{"formula": "monoclinic MgAl2GeN4", "sg": "No. 6", "case": "neutral antisite magnesium on the germanium sublattice (Mg_Ge), 32-atom simulation cell", "xc": "DFT (PBEsol)", "total spin magnetic moment of the cell [μ_B]": 2, "maximum local spin moment [μ_B]": 0.635}
{"formula": "VSnPtS6", "sg": "Cm", "xc": "N12", "magnetic moment per atom [Bohr magnetons per atom]": 0.12}
{"formula": "cubic IrRhAl2", "sg": "No. 225", "case": "(1 1 0) face, film 10.5 angstroms in thickness", "xc": "sX-LDA", "calculated band gap [eV]": 0.00}
{"formula": "orthorhombic TaCuZn2", "sg": "No. 65", "xc": "HSE06 hybrid DFT", "calculated band gap [eV]": 0.00}
{"formula": "tetragonal Ba3Sc2O7", "sg": "No. 139", "case": "neutral barium vacancy (V_Ba) (12-fold site), 24-atom cell, chemical potentials of the pure elements", "xc": "HSE06 hybrid DFT", "remark": "doubtful: it includes the strain energy of another functional's geometry", "formation energy E_f [eV]": 11.01}
{"formula": "hexagonal YbPt2B", "sg": "No. 180", "case": "(11-20) face, film 3.6 angstroms in thickness", "xc": "r2SCAN+SOC", "remark": "doubtful", "DOS within ~0.2 eV of EF [states/eV per atom]": 3.349}
{"formula": "MgTiO3", "sg": "P-1", "case": "(100) surface, 20.1 Å film", "experiment": "bulk MgTiO3 (geikielite, R-3): band gap = 3.7 eV", "xc": "HISS", "calculated band gap [eV]": 6.05}
{"formula": "LuScO3", "sg": "Pnma", "xc": "HSE06 hybrid DFT", "calculated band gap [eV]": 6.45}
{"formula": "antiperovskite Mn4N", "sg": "No. 221", "experiment": "ordered moment = 3.9 μB (for Mn, corner site, neutron diffraction)", "xc": "DFT (PBEsol)", "remark": "doubtful", "DOS within ~0.4 eV of EF [states/eV per atom]": 0.947, "spin polarisation in the vicinity of the Fermi level [%]": 44.35, "maximum local spin moment [μ_B]": 3.045}
{"formula": "cubic V6GaRh", "sg": "No. 200", "xc": "DFT (PBEsol)", "calculated band gap [eV]": 0.00}
{"formula": "cubic MgPt7", "sg": "No. 225", "case": "silver incorporated on the platinum sublattice (Ag_Pt) (next to 12 Pt), 1 of 28 replaced", "xc": "r2SCAN meta-GGA", "substitution energy [eV]": 0.52}
{"formula": "monoclinic Pb6SeS2Br6", "sg": "No. 12", "xc": "r2SCAN+rVV10", "cell volume per atom [Å³ per atom]": 31.8}
{"formula": "TaNbPt14", "sg": "P4/mmm", "case": "neutral Ta-on-Pt antisite (site 4 of 5), 32-atom cell", "xc": "OFR2", "DOS within ~0.4 eV of EF [states/eV per atom]": 0.788}
{"formula": "hexagonal CaAu2In", "sg": "No. 194", "case": "(10-10) face, film 8.1 angstroms in thickness", "xc": "HSE06 hybrid DFT", "remark": "doubtful: it includes the strain energy of another functional's geometry", "surface energy per unit area [J/m2]": 1.00}
{"formula": "Co4Ni8Cu", "sg": "C2/m", "xc": "DFT (PBEsol)", "remark": "without LO-TO splitting", "top zone-centre optical mode [cm-1]": 288}
{"formula": "NaPrTiO4", "sg": "P4/nmm", "case": "(100) surface, 9.3 Å film", "xc": "DFT (PBEsol)", "magnetic moment per atom [Bohr magnetons per atom]": 0.29}
{"formula": "monoclinic In6GaTe4Se3", "sg": "No. 8", "case": "neutral antisite selenium on the tellurium sublattice (Se_Te) (site 2 of 4), 42-atom cell, chemical potentials of the pure elements", "xc": "LAK", "remark": "doubtful: it includes the strain energy of another functional's geometry", "formation energy E_f [eV]": -0.59}
{"formula": "D022 Pd3In", "case": "bismuth incorporated on the palladium sublattice (Bi_Pd) (site 2 of 2), 1 of 24 replaced", "xc": "DFT (PBEsol)", "remark": "doubtful", "substitution energy [eV]": 1.07}
{"formula": "YPd3Au4", "sg": "Immm", "case": "(100) surface, 4.0 Å film", "xc": "HSE06 hybrid DFT", "remark": "doubtful: it includes the strain energy of another functional's geometry", "surface energy per unit area [J/m2]": 1.27}
{"formula": "tetragonal FePtPdNi", "sg": "No. 119", "xc": "PET-OMat-S (machine-learned potential)", "cell volume per atom [Å³ per atom]": 13.1}
{"formula": "orthorhombic ScTaO4", "sg": "No. 31", "case": "phosphorus incorporated on the oxygen sublattice (P_O) (site 2 of 4), 1 of 16 replaced", "xc": "r2SCANh", "calculated widest band gap in the vicinity of the Fermi level [eV]": 2.031, "calculated gap between the highest occupied and lowest unoccupied levels [eV]": 2.031, "total spin magnetic moment of the cell [μ_B]": 1, "maximum local spin moment [μ_B]": 0.509}
{"formula": "AuAg4", "sg": "I4/mmm", "case": "(001) surface, 10.3 Å film", "xc": "EAM (force field)", "surface energy per unit area [J/m2]": 0.96}
{"formula": "monoclinic HgPb2Br4", "sg": "No. 12", "xc": "r2SCAN meta-GGA", "cell volume per atom [Å³ per atom]": 38.9}
{"formula": "rhombohedral ZnO", "sg": "No. 160", "case": "neutral oxygen vacancy (V_O) (site 1 of 3), supercell size: 24 atoms, chemical potential limit: O-rich", "xc": "r2SCAN meta-GGA", "formation energy E_f [eV]": 4.22}
{"formula": "tetragonal TiNbMnRu", "sg": "No. 99", "xc": "PBEsol+SOC", "DOS within ~0.2 eV of EF [states/eV per atom]": 0.318}
{"formula": "tetragonal CaSc4Ga5", "sg": "No. 123", "case": "(1 0 1) face, film 9.9 angstroms in thickness", "xc": "DFT (PBEsol)", "E_vac − EF [eV]": 3.56}
{"formula": "monoclinic N2S3Cl2", "sg": "No. 4", "xc": "HSE06+D3", "calculated lowest direct bandgap [eV]": 2.946, "hole effective mass mh* harmonically averaged over directions [m₀]": 2.088}
{"formula": "tetragonal ZrVRh6", "sg": "No. 123", "case": "neutral antisite rhodium on the vanadium sublattice (Rh_V), 32-atom cell, chemical potentials of the pure elements", "xc": "r2SCAN meta-GGA", "formation energy E_f [eV]": 2.22}
{"formula": "tetragonal Pt3Al", "sg": "No. 140", "case": "nickel incorporated on the aluminum sublattice (Ni_Al), 12.5% Ni doping", "xc": "HISS", "DOS within ~0.4 eV of EF [states/eV per atom]": 0.536}
{"formula": "ZrAg2", "sg": "I4/mmm", "case": "(100) surface, 3.5 Å film", "xc": "DFT-LDA", "remark": "doubtful", "E_vac − EF [eV]": 3.94}
{"formula": "tetragonal Na3AuO2", "sg": "No. 136", "experiment": "volume = 17.97 Å³/atom (diffraction)", "xc": "MACE-MPA-0 (machine-learned potential)", "cell volume per atom [Å³ per atom]": 18.3}
{"formula": "monoclinic Sc4GeAs2Se", "sg": "No. 10", "case": "titanium incorporated on the scandium sublattice (Ti_Sc) (next to 3 As, 1 Ge and 2 Se), 25% Ti doping", "xc": "r2SCAN+SOC", "DOS within ~0.4 eV of EF [states/eV per atom]": 0.355}